Calculated properties

With r2SCAN meta-GGA, we obtain for a NiPdF2(11-20) slab [R-3m] (8.6 Å film) a magnetic moment of 0.5 μB per atom. With GAM, we obtain for a Pt2RuSc3(10-10) slab [P-3m1] (7.9 Å film) an electronic density of states near the Fermi level (within about 0.2 eV) of 0.648 states/eV per atom. Calculations on In5Al2As4Sb3 [Cm] with DFT-LDA yield a calculated energy separation between the highest filled and lowest empty states of 0.000 eV. Calculations on a Sn4Sr(110) slab [Cmcm] (18.3 Å film) with EV93 (remark: doubtful) yield an electronic density of states near the Fermi level (within about 0.2 eV) of 0.511 states/eV per atom. Calculations on a CuNi4Se8(001) slab [F-43m] (14.8 Å film) with vdW-DF3-opt2 yield a work function Φ of 5.4 eV. Calculations on Al2Ga2YLa [P-3m1] with DFT (PBEsol) yield an electronic density of states near the Fermi level (within about 0.4 eV) of 0.629 states/eV per atom. Calculations on a PtIr8(101) slab [I4/mmm] (13.9 Å film) with MS-B86bl (remark: doubtful: it includes the strain energy of another functional's geometry) yield a specific surface energy of 3.1 J m-2. With OFR2, we obtain for Cl substituting for Te in NiAs-type MgTe [P63/mmc] (1 in 36) (remark: doubtful: it includes the strain energy of another functional's geometry) an energy of substitution of -0.1 eV. With HSE06 hybrid DFT, we obtain for a ZnZr2Y(110) slab [P4mm] (4.6 Å film) (remark: doubtful: it includes the strain energy of another functional's geometry) a specific surface energy of 1.2 J m-2. Calculations on Co substituting for Cd in Cu2CdSiS4 [Pmn21] (1 in 4) with r2SCAN meta-GGA yield a calculated maximum gap around the Fermi energy of 0.834 eV and a calculated energy separation between the highest filled and lowest empty states of 0.834 eV. As measured, undoped Cu2CdSiS4 (Pmn21) has a band gap of 2.52 eV (powder, UV/Vis/NIR diffuse reflectance). With r2SCAN meta-GGA, we obtain for an Al2AgAu2Ca(11-20) slab [P-3m1] (11.1 Å film) a calculated VBM–CBM gap of 0.0 eV. With r2SCAN meta-GGA, we obtain for a substitutional vanadium impurity at the In site in B1 indium(II) selenide (12.5% V) a spin polarization near the Fermi level of -4.78 % and a largest atomic spin magnetic moment of 2.470 μB. Calculations on a neutral F-site vacancy (6-fold site) in RbCuF3 (rubidium copper trifluoride) [P4/mbm] (30-atom cell, from the pure elements) with DFT (PBEsol) (remark: doubtful: it relaxed to a cell whose proportions differ from the given one's by over 8%) yield an E_f of 2.9 eV. With PET-OMat-S (machine-learned potential), we obtain for a PdCo2La6(11-20) slab [P-31m] (10.4 Å film) a specific surface energy of 0.6 J m-2. Calculations on Al3CoSc2 [P6_3/mmc] with DFT-LDA (remark: doubtful: it includes the strain energy of another functional's geometry) yield a formation energy of -0.6 eV per atom. Calculations on PdCuIr2 [F222] with r2SCAN meta-GGA yield an electronic density of states near the Fermi level (within about 0.4 eV) of 0.837 states/eV per atom, a G_VRH of 109.8 GPa, a Hill-averaged Young's modulus of 290.7 GPa, a Voigt-Reuss-Hill Poisson ratio ν_VRH of 0.323, a longitudinal wave speed cL in a polycrystal of 5.003 km/s and a polycrystalline transverse sound velocity of 2.558 km/s.